Q: What does PBEsol give for half-Heusler TaFeSb ((001) biaxial strain, ε = +1%) (remark: doubtful)?
A: The electron effective mass is 0.33 m_e.

Task: estimate the PBEsol result for LaScTa2O8 [Cm] (+2% strain along the [100] axis, no transverse cell relaxation).
Answer: energy relative to the unstrained cell 1.582 meV/atom and uniaxial stress, positive in tension 2.311 GPa

Task: estimate the non-SCC DFTB+LJ (tight binding) result for a freestanding sheet of molybdenum disulfide (MoS2) (uniaxially strained in-plane by +1.6%, normal to a shortest lattice vector).
Answer: lowest optical phonon at the zone centre (negative if imaginary) 478.6 cm⁻¹

Q: What does revPBE give for Ag2PdSn [Pm]?
A: The density of states within about 0.2 eV of the Fermi level is 0.355 states/eV per atom.

Task: estimate the HSEsol result for La2ScAlO6 [R-3].
Answer: calculated band gap 6.2 eV

Task: estimate the LDA result for zirconium ditelluride (ZrTe2) [P-3m1] ((0001) biaxial strain, ε = +0.75%).
Answer: density of states within about 0.2 eV of the Fermi level 0.329 states/eV per atom, mean Fermi velocity 5.355 10⁵ m/s, energy relative to the unstrained cell 0.936 meV/atom and mean in-plane stress, positive in tension 0.698 GPa

Task: estimate the r2SCAN result for Ta5Ge3 [I4/mcm] ((001) biaxial strain, ε = -0.5%).
Answer: density of states within about 0.4 eV of the Fermi level 0.347 states/eV per atom, energy relative to the unstrained cell 1.086 meV/atom and mean in-plane stress, positive in tension -2.043 GPa

Task: estimate the PBE result for PdNiGeSi [P4mm] ((100) biaxial strain, ε = -1.6%).
Answer: volume 14 Å³/atom

Q: What does GW (G0W0 from PBE) give for ordered Ge0.375Si0.625 [Pmm2] ((001) biaxial strain, ε = +1%) (remark: doubtful: the step to a band edge, which was taken from another method's bands, may not hold here)?
A: The calculated band gap is 0.7 eV.

Q: What does PBEsol give for ordered AlTe0.25Se0.25S0.5 [Fmm2]?
A: The lattice constant a is 6.032 Å, the lattice constant b is 10.76 Å, the lattice constant c is 11.14 Å, the density is 3.481 g/cm³ and the mean distance to the nearest neighbour is 2.510 Å.

Task: estimate the PBE result for ordered In0.4Ga0.4Al0.2Sb [R3m].
Answer: volume 33 Å³/atom

Q: What does TPSS give for CsCl-type cobalt monosilicide [Pm-3m]?
A: The magnetic moment is 0.3 μB/atom.

Q: What does PBE0+SOC give for WTe2 [R3m]?
A: The calculated band gap is 1.6 eV.
Experiment gives WTe2 (1T' monolayer, Pmn21) a band gap of 0.06 eV (monolayer, film, doped, ARPES).

Task: estimate the r2SCAN result for Ge5C7 [Cm] ((010) biaxial strain, ε = -0.75%).
Answer: calculated band gap 0.0 eV

Task: estimate the PBE+D3(BJ) result for MoSeTe [P3m1] (at 2 GPa).
Answer: calculated band gap 0.0 eV

Task: estimate the PET-OMat-S (machine-learned potential) result for Ir2Ni6TaSi3 [Pm].
Answer: shear modulus (Hill average) 56.28 GPa, Young's modulus (Hill average) 155.1 GPa, Poisson's ratio (Hill average) 0.378, longitudinal speed of sound in a polycrystal 5.054 km/s, transverse speed of sound in a polycrystal 2.239 km/s and elastic Debye temperature 325.5 K